DFT results

With DFT (PBE), we obtain for β-bismuth trifluoride a volume of 14.9 Å³/atom. In experiments on BiF3 (Fm-3m), the volume is 12.10 Å³/atom (295 K, diffraction).
Calculations on substitutional phosphorus on the silicon site (site 3 of 5) in ordered Ge0.375Si0.625 in R3m (1 in 20) with DFT (PBEsol) yield a lattice constant a of 3.910 Å, a lattice constant c of 38.07 Å, a mean distance from the doped site to its 4 nearest neighbours of 2.396 Å and a change in volume per atom of -0.513 %.